Computed values

zinc-blende boron phosphide by r2SCAN meta-GGA → electron effective mass m* 0.30 m₀ [lab value: electron mass 0.67 m_e (zincblende, 300 K)]
Al3Ga2P5 (space group R3m, #160) by DFT (PBEsol) → average volume per atom 20 Å^3/atom
InB2P3 (space group P63/m, #176) by SOGGA (remark: doubtful: it includes the strain energy of another functional's geometry) → formation energy per atom 0.3 eV per atom
Ni4Mn2NbTa (space group P4/mmm, #123), [001] axis strained uniaxially by +1% by optB86b-vdW → net spin moment 0.6 μB per atom
Na2CdSiSeS3 (space group Cmc21) by PET-OMat-S (machine-learned potential) → polycrystalline shear modulus in the Voigt-Reuss-Hill approximation 11.20 GPa, polycrystalline Young's modulus (Hill) 29.32 GPa, highest Γ-point phonon frequency of the simulation cell 506.8 1/cm, energy per atom referenced to the Cm atomic arrangement -2.675 meV/atom, ν_VRH 0.309, aggregate compressional wave velocity V_P 3.489 km s⁻¹
NbLa3O7 (space group Cmcm, #63), [010] axis strained uniaxially by +2.4% by HSE06 hybrid DFT → computed E_gap 4.5 eV [lab value: unstrained NbLa3O7 (phase not stated): band gap 3.9 eV (powder)]
TaIrGe (space group P-42m) by HSE06 hybrid DFT (remark: doubtful: it includes the strain energy of another functional's geometry) → energy per atom referenced to the F-43m atomic arrangement 261.8 meV/atom
sodium hexafluoroiridate(IV) (space group P-31m, #162), P = 15 GPa by r2SCAN meta-GGA → average nearest-neighbor distance 1.957 Å, distance from iridium to the closest atom in its first coordination shell 1.916 Å, distance from Ir to its farthest first-shell neighbor 1.916 Å
HfSnPtS6 (space group P-31c) by r²SCAN+rVV10 → reciprocal of the direction-averaged inverse hole effective mass 1.325 m₀, energy per atom referenced to the P312 atomic arrangement -0.511 meV/atom
α-silver gallium oxide, [0001] axis strained uniaxially by +0.8% by DFT-LDA → average volume per atom 12 Å^3/atom [lab value: unstrained AgGaO2 (Pna21): volume 13.59 Å³/atom (293 K, diffraction)]
Bi2KRbCs4 (space group P-6, #174) by HSE06 hybrid DFT → computed E_gap 0.4 eV
Li5HF4 (space group R-3m, #166), under biaxial strain of +4.5% in the (0001) plane by DFT-LDA → reciprocal of the direction-averaged inverse hole effective mass 1.579 m₀, energy relative to the unstrained structure 15.22 meV/atom, direction-averaged in-plane stress σ_ip (positive for tension) 6.544 GPa